Calculated properties

[MEAM (force field)] VPd7 (I4/mmm, tetragonal), -1% uniaxial strain along [110]: energy relative to the unstrained cell = 0.795 meV/atom, uniaxial stress, positive in tension = -1.793 GPa
[PBEsol] Rb2LiYF6 (Fm-3m, cubic) (remark: without LO-TO splitting): highest zone-center phonon = 482 cm-1
[PBEsol] Ba2Cd2In (Immm, orthorhombic): formation energy = -0.4 eV/atom
[HSE06] SrCu2O2 (I4_1/amd, tetragonal), +1% biaxial strain in the (001) plane: theoretical smallest direct gap = 3.284 eV [experimental value: SrCu2O2 (I41/amd): optical gap = 3.34 eV (at an unstated temperature, by spectroscopic ellipsometry, on a polycrystal)]
[r2SCAN] ordered SrSe0.8Te0.2 (I4/m, tetragonal): formation energy = -2.3 eV/atom
[r2SCAN+D3(BJ)] PNO2F6 (C2/m, monoclinic), at 3 GPa: volume = 10 Å³/atom
[r2SCAN] Sc2HfNbGe2 (P-4m2, tetragonal), on the lattice of Sc2TiNbGe2 (remark: without LO-TO splitting): highest zone-center phonon = 270 cm-1
[r2SCAN] Sn3Si2Ge (Imm2, orthorhombic), -0.5% biaxial strain in the (001) plane (remark: without LO-TO splitting): highest zone-center phonon = 386 cm-1
[HSEsol+SOC] Ag2Au (I4/mmm, tetragonal), +3% biaxial strain in the (001) plane: volume = 17 Å³/atom
[r2SCAN+SOC] ZrTaW2Si2 (Fmm2): formation energy = -0.4 eV/atom
[WC] Ti4GePN2 (P-6m2, hexagonal): density of states within about 0.2 eV of the Fermi level = 0.425 states/eV per atom
[PET-OMat-S (machine-learned potential)] LiBeP (P6_3/mmc, hexagonal): bulk modulus = 51 GPa
[r2SCAN] IrNi2InC (P4/mmm, tetragonal): volume = 12 Å³/atom
[PBEsol] ordered Ga0.625In0.375N (P3m1, trigonal): volume = 13 Å³/atom
[LDA] Ag2CdTiS2Se2 (Fmm2, orthorhombic): electron effective mass = 0.86 m_e
[AM05] TaWN2 (Cmc2_1, orthorhombic): formation energy = -1.0 eV/atom
[MEAM (force field)] Co5Pd (P-3m1, trigonal), at 5 GPa (remark: without LO-TO splitting): highest zone-center phonon = 327 cm-1
[mBEEF] MgTiF6 (C2/m) (remark: doubtful): hole mass (harmonic mean over directions) = 3.240 m_e
[SG4] InGa5BSb7 (R3m): formation energy = 0.1 eV/atom
[GW (G0W0 from r2SCAN)] rubidium niobate (RbNbO3) (R3m, rhombohedral): theoretical band gap = 4.1 eV
[r2SCAN] ordered Ta0.5Nb0.5 (Cmme, orthorhombic): density of states within about 0.2 eV of the Fermi level = 1.406 states/eV per atom, mean Fermi velocity = 4.508 10⁵ m/s, Drude plasma energy (mean over directions) = 8.059 eV, resistivity times mean free path, ρλ (mean over directions) = 4.733 10⁻¹⁶ Ω m²
[PET-OMat-S (machine-learned potential)] Zn5S2SeTe2 (R3m): formation energy = -0.6 eV/atom
[r2SCAN] double perovskite Ba2YSbO6 (Fm-3m) (remark: without LO-TO splitting): highest zone-center phonon = 760 cm-1
[HSE06] ordered In0.5Ga0.5As0.5P0.5 (P-4m2, tetragonal), +1.5% uniaxial strain along [001]: lattice constant a = 4.064 Å, lattice constant c = 11.80 Å, density = 4.946 g/cm³, mean distance to the nearest neighbour = 2.483 Å, shortest distance from P to its first shell of neighbours = 2.419 Å, longest distance from P to its first shell of neighbours = 2.552 Å